With Stillinger-Weber (force field), we obtain for cadmium zinc telluride (CdZn3Te4) in P3m1 (+1.5% uniaxial strain along [0001]) a V/N of 30 Å^3/atom.
Experimentally, LaSn3 (Pm-3m) has a Young's modulus of 64 GPa (nanoindentation), a C11 of 70.5 GPa (295 K, inelastic neutron scattering), a C12 of 42 GPa (295 K, inelastic neutron scattering) and a C44 of 33.5 GPa (295 K, inelastic neutron scattering). With DFT-PBE, we obtain for L12 lanthanum tristannide a Voigt–Reuss–Hill shear modulus of 27.44 GPa, a Young's modulus (Voigt–Reuss–Hill average) of 70.61 GPa, a C11 of 80.59 GPa, a C12 of 42.43 GPa, a C44 of 35.01 GPa and a VRH Poisson's ratio of 0.287.
Calculations on orthorhombic antimony selenide (-1.5% biaxial strain in the (100) plane) with r²SCAN+D3(BJ) yield an energy difference ΔE with respect to the unstrained lattice of 3.027 meV/atom and a mean in-plane stress σ∥ (positive = tensile) of -1.156 GPa.
Calculations on AgCu2Sn intermetallic in Pmm2 with DFT-PBE yield a ΔHf of 0.1 eV/atom.
Calculations on scandium indium nitride (ScInN2) in P3m1 with WC yield an electron effective mass m* of 0.19 m₀.
Calculations on SrPbSn intermetallic in P63/mmc with MACE-MPA-0 (machine-learned potential) (remark: without LO-TO splitting) yield a highest-frequency Γ mode without LO–TO splitting of 124 cm^-1.
Calculations on CuGaSiO4 in Cc (+3% biaxial strain in the (001) plane) with DFT-PBE yield a lowest ω_opt(Γ) (< 0 if imaginary) of 86.34 cm^-1.
With rVV10, we obtain for calcium titanium ruthenium oxide (Ca2TiRuO6) in P4/mmm (on the lattice of Sr2TiRuO6) a net spin moment of 0.1 μB/atom.
With PBE+D3(BJ), we obtain for MgAl2S2Se2 in R-3m (-0.8% biaxial strain in the (0001) plane) a calculated electronic band gap of 2.4 eV.
With SevenNet-l3i5 (machine-learned potential), we obtain for cobalt platinum germanide (CoPt3Ge4) in Pm (+1.5% biaxial strain in the (001) plane) a V/N of 16 Å^3/atom.
With PET-OMat-S (machine-learned potential), we obtain for MgNb3 intermetallic in Pm-3n a V/N of 19 Å^3/atom.
With DFT-HSE06, we obtain for hexagonal-diamond germanium in P63/mmc (+3.6% biaxial strain in the (10-10) plane, other dimensions held) (remark: doubtful: it includes the strain energy of another functional's geometry) an energy difference ΔE with respect to the unstrained lattice of 32.06 meV/atom.